First-principles data

We ran DFT (LDA) on BaSrCa2N8 (space group P2) (remark: doubtful: it includes the strain energy of another functional's geometry) and found that its E_f is -0.86 eV atom⁻¹.

We ran DFT-r2SCAN on SbAsN6 (space group R3) and found that its calculated bandgap is 1.07 eV.

When ZrZnIn2 (space group P4/mmm) is calculated with DFT-HSE06, the calculated bandgap is 0.00 eV.

We ran PET-MAD-S 1.6 (machine-learned potential) on Zn3Cu (space group I4/mmm) (on the lattice of Au3Cu) (remark: without LO-TO splitting) and found that its highest-frequency Γ mode without LO–TO splitting is 112 cm^-1.

We ran DD-RSH-CAM on MoSnO4 (space group P2_13) ((001) in-plane biaxial strain of +3%, no out-of-plane cell relaxation) and found that its calculated lowest direct band-gap energy E_dir is 5.006 eV.

We ran DFT-HSE06 on CsCl-type NiMn (uniaxial [001] strain of +4.5%, laterally clamped) and found that its DOS near EF (about ±0.2 eV) is 0.132 states/eV per atom, its degree of spin polarisation around EF is 99.91 %, its highest spin moment of any atom is 4.110 μB, its E(ε) − E(0) is 14.29 meV per atom and its uniaxial stress (tension positive) is 7.955 GPa.

We ran DFT-HSE06 on GaAl6N3As4 (space group C2/m) and found that its calculated bandgap is 0.00 eV.

We ran DFT (LDA) on Sc3Ni2Zn (space group P4/mmm) (remark: doubtful: it includes the strain energy of another functional's geometry) and found that its E_f is -0.48 eV atom⁻¹.

We ran DFT-HSE06 on CrIr2Zn (space group Cmmm) and found that its DOS near EF (about ±0.4 eV) is 0.480 states/eV per atom and its ω_max(Γ) of the simulation cell is 321.9 cm^-1.

We ran DFT-r2SCAN on CsRb2InBr4 (space group P2/m) (+3.6% uniaxial strain along [010]) and found that its E(ε) − E(0) is 1.796 meV per atom and its uniaxial stress (tension positive) is 0.391 GPa.

When ZnYSn2 (space group P4/mmm) (at the lattice parameters of MgYSn2) is calculated with r2SCAN+SOC, the DOS near EF (about ±0.2 eV) is 0.418 states/eV per atom and the average electron speed at the Fermi level is 7.673 10⁵ m/s.

As measured, ZrCl2 (R3m) has a volume of 21.33 Å³/atom (diffraction). We ran rev-vdW-DF2 on 3R-ZrCl2 (space group R3m) and found that its V/N is 21.1 Å³ per atom.

When Ba4SrTe5 (space group R-3m) is calculated with PET-OMat-S (machine-learned potential), the bulk modulus B is 29 GPa.

When InGa3P2Sb2 (space group P-4m2) is calculated with r2SCAN+rVV10 (remark: doubtful: it includes the strain energy of another functional's geometry), the E_f is -0.24 eV atom⁻¹.

Experiment gives unstrained LuTaO4 (P2/c) a volume of 11.92 Å³/atom (diffraction). We ran PET-MAD-S 1.6 (machine-learned potential) on LuTaO4 (space group P2/c) (uniaxial strain ∥ [010]: +1.6%) and found that its V/N is 11.9 Å³ per atom.

We ran DFT-HSE06 on ZrTiGe (space group I4/mmm) and found that its E_f is -0.80 eV atom⁻¹.

When PbHgBr2I2 (space group C2/m) is calculated with r2SCAN+D3(BJ), the wavenumber of the lowest-lying optical phonon at the Brillouin zone centre (negative if imaginary) is 22.67 cm^-1.

When MgAg2SnSSe3 (space group Cm) is calculated with MACE-MPA-0 (machine-learned potential), the E_f is -0.51 eV atom⁻¹.

When Ta2Mo2CN (space group Imm2) is calculated with DFT-HSE06 (remark: doubtful: it includes the strain energy of another functional's geometry), the E_f is -0.48 eV atom⁻¹.

When Zr8Co2NiPd (space group P422) is calculated with PET-OMat-S (machine-learned potential) (remark: without LO-TO splitting), the highest-frequency Γ mode without LO–TO splitting is 206 cm^-1.

When Hf2Zr8CuAu (space group I4/mmm) is calculated with DFT-r2SCAN, the DOS near EF (about ±0.4 eV) is 1.065 states/eV per atom, the ω_max(Γ) of the simulation cell is 202.7 cm^-1 and the formation energy referenced to the P4/mmm phases of HfZr4Cu and HfZr4Au is 5.112 meV per atom.

When antifluorite Li2Te (space group Fm-3m) is calculated with DFT-r2SCAN (remark: without LO-TO splitting), the highest-frequency Γ mode without LO–TO splitting is 301 cm^-1.

We ran DFT-r2SCAN on NaSr2InI6 (space group R3) and found that its E_f is -1.69 eV atom⁻¹.

We ran HSEsol on Ag4C2SO5 (space group Pm) and found that its V/N is 14.1 Å³ per atom.